## Ga$_2$MgSc$_2$ in P4/mbm
r²SCAN results
volume per atom: 20 Å³/atom
experiment: volume 20.07 Å³/atom (293 K, diffraction)

## LuNbC2 in R-3m
r²SCAN results
compression modulus: 222 GPa

## AcNaS$_2$ in P3m1
r²SCAN results
remark: without LO-TO splitting
highest phonon wavenumber at q = 0 (without LO–TO splitting): 262 1/cm

## MgY$_3$N in Pm-3m
r²SCAN results
formation energy per atom: -0.8 eV/atom

## Ta$_2$TiO$_7$ in Cm
r²SCAN results
net magnetization: 0.0 Bohr magnetons per atom

## TlMg$_3$ in Fm-3m
GGA-PBEsol results
formation energy per atom: 0.0 eV/atom

## Ti$_2$Nd$_2$O$_5$Se$_2$ in I4/mmm
r²SCAN results
volume per atom: 17 Å³/atom

## Li2B4O7 in I41cd
r²SCAN results
mass per unit volume: 2.41 g/cm^3
E$_{compound}$ − E$_{competing}$ phases: 1 meV atom⁻¹
energy of cohesion: 6.27 eV/atom
experiment: density 2.439 g/cm³ (tetragonal (4mm), single crystal)

## PbPdCs in P2$_1$/m
r²SCAN results
phonon-limited resistivity at 300 K along the most conductive direction (r2SCAN): 29.39 μΩ·cm
resistivity ratio of the least conductive to the most conductive direction at the r2SCAN level: 61.92
phonon contribution to the resistivity at 77 K (Ziman formula, r2SCAN meta-GGA): 14.89 μΩ·cm
temperature coefficient of the phonon-limited resistivity at 300 K in r2SCAN: 0.337 % per K
Drude relaxation time at 300 K (r2SCAN): 10.4 fs
intraband plasma energy at the r2SCAN level: 2.74 eV

## BaGe$_4$ in I4/mmm
r²SCAN results
hyperbolic bandwidth: 0.00 eV
CIELAB chroma: 1
CIELAB lightness: 79
a* (redness/greenness): 0.00
color coordinate b*: -1
smallest principal plasma frequency ħω_p: 3.98 eV

## InCuI$_4$ in P-43m
r2SCAN+rVV10 results
mass per unit volume: 4.86 g/cm^3
E$_{compound}$ − E$_{competing}$ phases: 196 meV atom⁻¹
energy of cohesion: 2.38 eV/atom
DOS(E$_F$): 0.04 per eV per atom

## Th$_4$C$_3$P in Pm-3m
GGA-PBEsol results
ω$_{log}$: 20.5 meV
London penetration depth λ$_L$ in the clean limit: 79 nm
ξ$_{clean}$: 70 nm
Fermi-surface variation of the superconducting energy gap Δ: 69 %
product λ⟨ω²⟩ of EPC constant and mean square phonon frequency: 463 meV²